Calculated properties

Mg2NBr in R-3m | r²SCAN | volume 15.2 Å³ per atom
ordered BaS0.2Se0.8 in Immm, +1.6% uniaxial strain along [010] | PET-OMat-S (machine-learned potential) | volume 37.0 Å³ per atom
NiAl in Imma | r²SCAN (remark: doubtful: it relaxed to a cell whose proportions differ from the given one's by over 8%) | volume 11.9 Å³ per atom [lab value: NiAl (Pm-3m): volume 11.96 Å³/atom (diffraction)]
PbNbP2O8 in C2/m | WC | volume 13.6 Å³ per atom
cubic Cu3N, +1.6% biaxial strain in the (110) plane | r²SCAN | volume 13.8 Å³ per atom [lab value: unstrained Cu3N (Pm-3m): volume 13.87 Å³/atom (diffraction)]
Ge2Sn2S3Se in R3m | PBE0 (remark: doubtful: it relaxed to a cell whose proportions differ from the given one's by over 8%) | volume 24.4 Å³ per atom
Y2Si2O7 in Fd-3m | r²SCAN+rVV10 | volume 10.0 Å³ per atom [lab value: Y2Si2O7 (C2/m): volume 12.91 Å³/atom (100 K, diffraction)]
full-Heusler TiPd2Sn | MACE-MPA-0 (machine-learned potential) | volume 16.9 Å³ per atom
In5GaAs2Sb4 in Cm | optB88-vdW | volume 33.5 Å³ per atom
ordered Ba0.5Sr0.5TeO3 in R-3 | HISS | volume 19.3 Å³ per atom
TiV2Ru in F-43m | AM05 | volume 13.5 Å³ per atom
Z phase (NbCrN), -1% uniaxial strain along [001] | r²SCAN+SOC | volume 11.0 Å³ per atom [lab value: unstrained NbCrN (P4/nmm): volume 11.36 Å³/atom (diffraction)]
ordered Sn0.5Ge0.25Si0.25 in Pmm2, at 2 GPa | PBEsol | volume 26.8 Å³ per atom
Sc3TiBi2P2 in P3m1 | SevenNet-l3i5 (machine-learned potential) | volume 21.8 Å³ per atom
CsK4CuO2S in P4/mmm | PBEsol | volume 27.6 Å³ per atom
TiSn3S7Se in R3m | PBEsol | volume 22.7 Å³ per atom